[HISS] orthorhombic Sr₂Cu (space group Pnnm): cell volume per atom = 42.2 Å^3/atom
[hybrid DFT (HSE06)] rhombohedral ordered In₀.₅Al₀.₅P₀.₇₅As₀.₂₅ (space group R3m), +3% biaxial strain in the (0001) plane, other dimensions held: calculated minimum direct band gap = 1.407 eV, strain energy per atom = 22.63 meV/atom, ⟨σ∥⟩ (tension positive) = 4.793 GPa
[HISS+SOC] cubic WO₃, +4.5% shear strain between [001] and [110] (remark: without LO-TO splitting): top zone-centre optical mode = 631 1/cm
[DFT (r2SCAN)] rhombohedral CdS (space group R3m) (remark: without LO-TO splitting): top zone-centre optical mode = 295 1/cm [experiment: CdS (F-43m): highest zone-centre phonon = 246 cm⁻¹ (film, 4.1 nm, 100 K, in situ resonant Raman)]
[DFT (PBEsol)] monoclinic BaTaNbO₆ (space group Cm), +0.75% uniaxial strain along [001]: strain energy per atom = 0.322 meV/atom, applied uniaxial stress (σ > 0 for tension) = 0.871 GPa
[DFT (LDA)] hexagonal ordered Sc₂In₀.₅Al₀.₅ (space group P6̄m2), +3% shear strain between [0001] and [1-100]: DOS near EF (about ±0.2 eV) = 1.418 states/eV per atom
[hybrid DFT (HSE06)] hexagonal TaNiCu (space group P6̄m2): cell volume per atom = 13.2 Å^3/atom
[DFT (r2SCAN)] tetragonal Ba₄PbTe₅ (space group I4/mmm): calculated Eg = 1.70 eV
[rVV10] monoclinic ZrSn₂S₂Se₄ (space group C2/m): bulk modulus = 33 GPa
[DFT (PBEsol)] RbSbTe2 (space group R3m): bulk modulus = 28 GPa
[DFT (PBEsol)] Mg2BeCdS4 (space group R3m): lowest Γ-point phonon frequency excluding acoustic modes (imaginary reported as negative) = 22.78 1/cm, mean clamped-ion dielectric constant = 4.923, Tr(κL)/3 at 300 K = 4.426 W/m·K, lattice contribution to the thermal conductivity normal to the c axis at 300 K = 5.498 W/m·K, κl,avg (300 K, no isotope scattering) = 4.503 W/m·K, directionally averaged long-wavelength refractive index = 2.219
[DFT (r2SCAN)] tetragonal PtS (space group P4₂/mmc), -4.5% biaxial strain in the (100) plane: c lattice constant = 5.835 Å, crystallographic density Dx = 10.63 g cm⁻³, average nearest-neighbour interatomic distance = 2.265 Å, distance from platinum to the closest atom in its first coordination shell = 2.253 Å, longest Pt–X distance (X = first-shell neighbor) = 2.300 Å, strain perpendicular to the (100) plane = 4.155 % [experiment: unstrained PtS (P42/mmc): density = 10.25 g/cm³; unstrained PtS (cooperite, tetragonal, P42/mmc): a = 3.47, c = 6.11 Å]
[DFT (PBEsol)] orthorhombic Mg₂LaSc₃Zr₂O₂ (space group Fmmm): bulk modulus = 93 GPa
[optB86b-vdW] BeAg2SnTe2Se2 (space group C2) (remark: doubtful: it includes the strain energy of another functional's geometry): formation enthalpy = -0.23 eV/atom
[MS-B86bl] monoclinic Ti₂ZrC (space group C2/m): formation enthalpy = -0.47 eV/atom
[DFT (r2SCAN)] trigonal ordered Ta₀.₅Nb₀.₅W₂ (space group P3̄m1): ρab (phonon-limited, 300 K) = 4.093 μΩ·cm, 300 K lattice-scattering resistivity along c = 4.345 μΩ·cm, electron-phonon coupling parameter = 0.195, conduction-electron mean free path at 300 K = 22.70 nm
[rMS-RPBEl] Pd5Ag3 (space group Cmmm), +1.6% uniaxial strain along [010]: DOS near EF (about ±0.2 eV) = 0.797 states/eV per atom, strain energy per atom = 0.964 meV/atom, applied uniaxial stress (σ > 0 for tension) = 1.429 GPa
[DFT (r2SCAN)] rhombohedral In₂Ga₂N₃Sb (space group R3m), at 4 GPa: DOS near EF (about ±0.2 eV) = 0.107 states/eV per atom
[vdW-DF] cubic TiPdZn₂ (space group F4̄3m): formation enthalpy = -0.43 eV/atom
[r²SCAN+rVV10] CoGa2Se4 (space group I-42m): cell volume per atom = 23.3 Å^3/atom
[MS-PBEl] rhombohedral CoIr₃Sb₄Te₄ (space group R3): calculated Eg = 0.57 eV
[DFT (PBEsol)] trigonal BaInSiH (space group P3m1) (remark: doubtful): static relative permittivity = 24.6
[HSE06+D3(BJ)] trigonal ScGeTe₃ (space group P3̄1m): calculated Eg = 0.77 eV
[DFT (PBEsol)] hexagonal YCo₃B₂ (space group P6/mmm), at 20 GPa: lowest Γ-point phonon frequency excluding acoustic modes (imaginary reported as negative) = 180.7 1/cm